| Compound | Symmetry | System | Theory | Remark | Result | observed |
|---|---|---|---|---|---|---|
| Ga5Al3Sb6As2 | Cm | - | PET-OMat-S (machine-learned potential) | - | bulk modulus K 49 GPa | - |
| HfCuPb | P6_3/mmc | using the HfCuSn cell parameters | DFT-r2SCAN | - | calculated bandgap 0.0 eV | - |
| Ta3NbSn2Se12 | P1 | - | DFT-r2SCAN | doubtful: it includes the strain energy of another functional's geometry | formation enthalpy -0.6 eV/atom | - |
| Nb6GaSn | Pm-3 | - | DFT-PBEsol | - | density of states within about 0.2 eV of the Fermi energy 1.490 states/eV per atom | - |
| V4CrCo3 | P4/mmm | (001) in-plane biaxial strain of +2% | SevenNet-l3i5 (machine-learned potential) | - | volume 12 Å3/atom | - |
| C26H16 | P-1 | at 1.5 GPa | r2SCAN+D3(BJ) | without LO-TO splitting | ω_max(Γ) 3209 cm-1 | - |
| Ca2ZnNSb | P21/m | +1% biaxial strain in the (100) plane | DFT-r2SCAN | - | volume 22 Å3/atom | - |
| CrPt5P | P4/mmm | magnetic configuration: parallel | DFT-r2SCAN | - | volume 15 Å3/atom | - |
| trirutile Cr2TeO6 | - | ferromagnetic configuration | r2SCAN0 | - | calculated bandgap 4.5 eV | - |
| C20H8Cl4N2 | P2_1/c | - | CHGNet 0.3.0+D3(BJ) (machine-learned potential) | - | minimum optical phonon frequency ω_min at the Γ point (imaginary modes negative) 12.95 cm-1 | - |
| LuNb2Al4 | I4/mmm | - | r2SCAN+SOC | - | volume 18 Å3/atom | - |
| InGaPAs | Pmm2 | (001) in-plane biaxial strain of -0.8% | DFT-r2SCAN | - | volume 24 Å3/atom | - |
| AlGaO3 | C2/c | - | DD-r2SCANH | - | calculated E_g^dir 6.518 eV | AlGaO3 (alloy, R-3c): band gap = 6.45 eV (film, XPS energy-loss onset) |
| NiZnAs | F-43m | - | AM05 | - | density of states within about 0.2 eV of the Fermi energy 0.404 states/eV per atom; mean magnitude of the group velocity on the Fermi surface 7.108 10⁵ m/s | - |
| InAl3BAs5 | R3m | - | MACE-MPA-0 (machine-learned potential) | - | volume 23 Å3/atom | - |
| C3H7NO2Se | P212121 | - | DFT (LDA) | - | calculated E_g^dir 4.120 eV | - |
| Sr4ZnCdSi4O2S12 | P-4 | +3% strain along [100], no Poisson relaxation | r2SCAN+D3(BJ)-ATM | - | calculated E_g^dir 3.758 eV | - |
| MgLaNi2Ga2 | P-3m1 | (0001) in-plane biaxial strain of +1.6% | vdW-DF3-opt2 | - | calculated bandgap 0.0 eV | - |
| L12 AlCo3 | - | (001) biaxial strain, ε_∥ = +3%, ε_⊥ = 0 | DFT (LDA) | - | density of states within about 0.2 eV of the Fermi energy 1.697 states/eV per atom; mean magnitude of the group velocity on the Fermi surface 1.476 10⁵ m/s; spin polarization P close to the Fermi level -78.81 %; highest spin moment of any atom 1.346 μ_B; E_MAE (easy axis > 0) 0.011 meV/atom; magnetocrystalline anisotropy constant K (K > 0 for an easy axis) 0.158 MJ/m³ | - |
| MnAg8Cu2 | C2/m | - | DFT-HSE06 | - | calculated bandgap 0.0 eV | - |
| MgHg2Se3 | Cc | - | WC | doubtful: it includes the strain energy of another functional's geometry | formation enthalpy -0.5 eV/atom | - |
| C2H8CdI2N4Se2 | P2_1/c | - | rVV10 | - | average electron effective mass 0.56 m_0 | - |
| Ta5W3 | P4/mmm | - | RPA@r2SCAN | - | formation enthalpy -0.1 eV/atom | - |
| ScGeTaO6 | P4_2nm | - | SevenNet-0 (machine-learned potential) | - | volume 11 Å3/atom | - |
| AgCd2AlSe4 | P1 | P1 order with 54% unlike pairs | DFT-PBEsol | - | formation enthalpy -0.5 eV/atom | - |
| Ag3CuAl6 | P3m1 | - | DFT-r2SCAN | - | calculated bandgap 0.0 eV | - |
| NbMoAl6 | P4/mmm | -1.5% uniaxial strain along [001] | SevenNet-0 (machine-learned potential) | - | volume 16 Å3/atom | - |
| KNa2P | Pmmn | - | PET-OMat-S (machine-learned potential) | without LO-TO splitting | ω_max(Γ) 221 cm-1 | - |
| TiCo2Zn3 | Cmmm | - | PET-OMat-S (machine-learned potential) | - | bulk modulus K 123 GPa | - |
| Mn2Co2Al7 | C2/m | (001) in-plane biaxial strain of -2% | DFT-r2SCAN | - | maximum first-shell Al–neighbour separation r_max 2.823 Å; strain perpendicular to the (001) plane 1.148 % | - |
| Au3Cu | I4/mmm | - | WC | - | density of states within about 0.2 eV of the Fermi energy 0.275 states/eV per atom; mean magnitude of the group velocity on the Fermi surface 11.32 10⁵ m/s; total-energy difference E − E_Pm-3m 5.15 meV/atom | - |
| Cs8SeSTe2 | P2/m | using the Rb8SeSTe2 cell parameters | r2SCAN+rVV10 | doubtful | reciprocal of the direction-averaged inverse hole effective mass 1.794 m_0 | - |